- Gd2S3-type Y2O3: r2SCAN meta-GGA E_form -3.84 eV atom⁻¹; vs experiment: Y2O3 (cubic, Ia-3): formation enthalpy -3.949 eV/atom (thermochemical tables)
- orthorhombic Ba3SiCl2 in Immm: DFT (PBEsol) E_form -1.49 eV atom⁻¹
- ZrTi2NiSi4 in Pm: DFT (PBEsol) E_form -0.66 eV atom⁻¹
- IrCo2Cu2Al5 in C2/m: HSE06 hybrid DFT (remark: doubtful: it includes the strain energy of another functional's geometry) E_form -0.33 eV atom⁻¹
- Ag2MoBr6 in R-3, sheet, 1 layer: HSE06 hybrid DFT (remark: doubtful: it includes the strain energy of another functional's geometry) E_form -0.62 eV atom⁻¹
- rhombohedral AcOH in R-3m: HSE06 hybrid DFT (remark: doubtful: it includes the strain energy of another functional's geometry) E_form -2.28 eV atom⁻¹
- monoclinic TaMo3Se2S4Te2 in Cm: vdW-DF3-opt1 (remark: doubtful: it includes the strain energy of another functional's geometry) E_form -0.79 eV atom⁻¹
- SrZn4O5 in C2/m: revTPSS (remark: doubtful: it includes the strain energy of another functional's geometry) E_form -1.55 eV atom⁻¹